Hf2S3Se [Imm2] by optB88-vdW (remark: doubtful: the gap is so narrow that the bands may be crossed or inverted) → calculated electronic band gap 0.13 eV
ordered In0.5Ga0.5 [Pm-3m] by LAK (remark: doubtful) → average Fermi velocity 15.10 10⁵ m/s
HfSeTe, sheet by GGA-PBEsol → formation enthalpy -0.90 eV/atom
Li2AgBi [P4/mmm], ordering with P4/mmm symmetry, 33% of pairs unlike by PET-OMAD-S (machine-learned potential) → ΔE relative to the Fm-3m configuration 72.87 meV/atom
Y2Sc3N5 [R-3m], -4.5% equibiaxial strain in (0001) by r²SCAN (remark: doubtful: the gap is so narrow that the bands may be crossed or inverted) → calculated smallest direct gap 0.729 eV
Co2NiSn2S2 [C2/m], under uniaxial strain of +2% in the [001] direction, other dimensions fixed by MACE-MPA-0 (machine-learned potential) → total energy per atom referenced to zero strain 3.083 meV/atom, uniaxial stress (tension positive) 3.022 GPa
TaMoS2Se2 [P-6m2] by PBE+D3(BJ) → volume per atom 19.2 Å³ per atom
orthorhombic LaScO3 [Pnma], +2% biaxial strain in the (001) plane, other dimensions held by GGA-PBE → orientationally averaged effective hole mass (harmonic average) 1.532 m0
ordered Ge0.5Si0.5O2 [Cmmm] by HSE06 → calculated smallest direct gap 4.701 eV
LaPtSi [I4_1md] by GGA-PBE → formation enthalpy -1.16 eV/atom
Ba2TiSi2O8 [P4bm] by LDA → volume per atom 14.1 Å³ per atom [measured: volume = 14.57 Å³/atom (diffraction)]
M'-YTaO4 [P2/c] by PET-MAD-S 1.6 (machine-learned potential) → volume per atom 12.3 Å³ per atom [measured: volume = 12.25 Å³/atom (diffraction)]
In2Si2O7 [C2/m], +2% biaxial strain in the (001) plane by GGA-PBEsol → total energy per atom referenced to zero strain 5.765 meV/atom, mean in-plane normal stress in the tension-positive convention 3.932 GPa
LiTaO3 [R3], ordering with R3 symmetry, 61% of pairs unlike by GGA-PBE → calculated electronic band gap 3.10 eV [measured: LiTaO3 (R3c): band gap = 4.7 eV]
Ge2SSe, sheet by GGA-PBE (remark: doubtful) → electron band mass 0.18 m0
1T-CrS2, -1.2% [1-100] uniaxial strain by LDA → D(E) averaged from about 0.2 eV below to about 0.2 eV above EF 0.689 states/eV per atom, average Fermi velocity 2.604 10⁵ m/s, spin polarisation of the electronic states near the Fermi level 82.37 %, maximum atom-resolved spin moment 2.148 μB